DFT results

With DFT (r2SCAN), we obtain for SrTbAl₄ in No. 44 (remark: 4f levels left out) a calculated electronic band gap of 0.00 eV. With LDA, we obtain for the TiN/2.9 nm HfO₂/0.4 nm SiO₂ gate stack (cap plane: 1 Al + 1 Y, contact plane: 1 Mo + 1 Pt) a VGS(th) of 0.100 V, a log10 of the gate leakage current density of -6.14 A/cm², a channel carrier density ns of 10.0 10¹²/cm², a metal gate EWF of 4.31 eV and a work of separation W_sep of 7.57 J/m2. Calculations on a H interstitial (Hᵢ) in antifluorite dilithium telluride with the study of a defect (r2SCAN, against HSE06's band edges, with one trapped carrier's self-interaction removed) yield a ΔHf of the defect at EF = E_VBM + Eg/2 in its most favorable growth limit of 2.33 eV. Calculations on La₃Cu₂Si₄ in No. 189 with DFT (r2SCAN) yield a ΔHf of -0.77 eV/atom. Calculations on LiIrS₂ in No. 164 (face: (0 0 1)) with r2SCAN+rVV10, with faces that PET-OMat relaxed and DFT didn't yield an E_f of a 5 nm particle (ML-relaxed slabs, no DFT relaxation) of -0.793 eV/atom. With r2SCAN+rVV10, we obtain for Nb₂Sn₅(010) in No. 12 an E_surf of 0.53 J/m2. With PBEsol, we obtain for Si: silicon with 1 N and 2 Si added, structure 77f625 an energy referenced to the starting point of 0.01 eV. Experimentally, BaPtGe3 (I4mm) has a volume of 21.31 Å³/atom (293 K, diffraction). Calculations on BaPtGe₃ in No. 107 with DFT (PBE) yield an atomic volume of 22.1 A^3/atom. In experiments on ZrSiS (P4/nmm), the band gap is 0 eV (tetragonal layered, metallic, no gap). With DFT (r2SCAN), we obtain for ZrSiS (zirconium silicon sulfide) in No. 129 a calculated electronic band gap of 0.00 eV. Calculations on Hf2Ge3Sb in P4mm with DFT (r2SCAN) yield a total magnetic moment per atom of 0.00 μ_B/atom. Calculations on the HO–Si(O)–S–Si(O)(O)–NH₂ surface dimer at a strain of +0.5% with DFT (PBE) yield a strain plus steric repulsion energy of 1.25 eV per dimer and an ionization energy (IE) of 4.72 eV. Calculations on Li₂CuI₃ in No. 44 with r2SCAN+rVV10 yield an atomic volume of 30.0 A^3/atom.